Simulation summary

- Co₃PbC (Pm3̄m, No. 221): PBE formation energy from the elements 0.24 eV atom⁻¹
- NaZn₂ (Fd3̄m, No. 227), at p = 2.5 GPa: LDA+SOC calculated energy band gap 0.00 eV
- TiGeN₂O (Cc, No. 9), shear strain of +1.5% between the [001] and [100] directions: GLLB-SC directionally averaged hole effective mass (harmonic mean) 2.551 mₑ
- tetragonal rutile SnO₂, uniaxial strain ε = -1% along [001]: PBEsol calculated lowest direct band-gap energy E_dir 0.946 eV; vs lab value: unstrained SnO2 (P42/mnm): band gap = 3.6 eV (300 K, optical)